Computed values

* WMn in Pm$\bar{3}$m: DFT-r2SCAN volume 13.9 Å³/atom
* Ni$_3$Tl$_2$S$_2$ in R$\bar{3}$m: DFT-r2SCAN (remark: the magnetic order is undecided) largest atomic moment 0.13 μB, magnetisation 0.04 T, size of the spin polarisation at Fermi level 2 %, lead of parallel spins over the best other order 1 meV per magnetic atom
* Cr3Al2C in P4132: DFT-r2SCAN bulk modulus 130 GPa
* Cs$_2$ZnGe$_4$S$_{10}$ in I$\bar{4}$: DFT-HSE06 magnetic moment 0.00 μB/atom
* Ni$_2$ZrTe$_3$ in P2$_1$/m: r²SCAN+rVV10 formation energy -0.59 eV/atom
* YZr$_2$NbO$_8$ in I$\bar{4}$2m: DFT-r2SCAN density 5.77 g/cm³, energy above competing phases 36 meV/atom, cohesive energy 7.29 eV/atom
* PdRuMoO$_6$ in P1: DFT-r2SCAN (remark: the magnetic order is undecided) magnetic moment 0.05 μB/atom
* ScGe in Cmcm: DFT-r2SCAN shear modulus 64 GPa, Young's modulus 158 GPa
* YMn2AlZr2N6 in Cm, No. 8: DFT-r2SCAN density 5.36 g/cm³, cohesive energy 5.89 eV/atom
* Ag$_2$InGe in P2$_1$/m: DFT-r2SCAN volume 20.4 Å³/atom
* Sn(PO$_4$)Cl in C2/c, (1 0 0) surface: DFT-r2SCAN surface energy 0.85 J/m2
* Cu$_2$ZnSnO$_4$ in Cmcm: r²SCAN+rVV10 formation energy -1.26 eV/atom
* Ge in R-3c: DFT-r2SCAN density 5.79 g/cm³, energy above competing phases 440 meV/atom, cohesive energy 3.44 eV/atom, states at Fermi level 0.31 per eV per atom [observed: Ge (diamond structure, Fd-3m): cohesive energy 3.85 eV per atom (single crystal); Ge (diamond, Fd-3m): density 5.3267 g/cm³ (300 K)]
* RaMn$_2$N$_2$ in I$\bar{4}$m2: DFT-r2SCAN formation energy -0.42 eV/atom
* Mn$_4$(SeO$_3$)$_3$(TeO$_3$) in Pm: r²SCAN+U volume 12.6 Å³/atom
* SrCr$_2$As$_2$ in P$\bar{3}$m1: DFT-r2SCAN density 4.92 g/cm³, cohesive energy 3.58 eV/atom, states at Fermi level 0.312 per eV per atom
* Ni$_2$WAl in P$\bar{1}$: DFT-r2SCAN formation energy -0.31 eV/atom
* Zr$_3$Se$_5$ in P$\bar{1}$: r²SCAN+rVV10 formation energy -1.59 eV/atom
* MnO$_2$ in P$\bar{3}$1m: DFT-r2SCAN largest atomic moment 2.41 μB, magnetisation 0.00 T, lead of parallel spins over the best other order -67 meV per magnetic atom [observed: MnO2 (P42/mnm): ordered moment 2.34 μB (for Mn)]
* EuTiCr$_3$As$_5$ in P4/nmm: DFT-r2SCAN (remark: the magnetic order is undecided) magnetic moment 0.00 μB/atom
* LiBe2AlO4 in P3m1: DFT-r2SCAN formation energy -2.93 eV/atom
* MgNiFeRuO6 in R3: DFT-HSE06 volume 10.2 Å³/atom
* NiAs-type IrTe: DFT-r2SCAN formation energy 0.07 eV/atom
* TmFePd$_6$ in P4/mmm: DFT-r2SCAN shear modulus 55 GPa, Young's modulus 148 GPa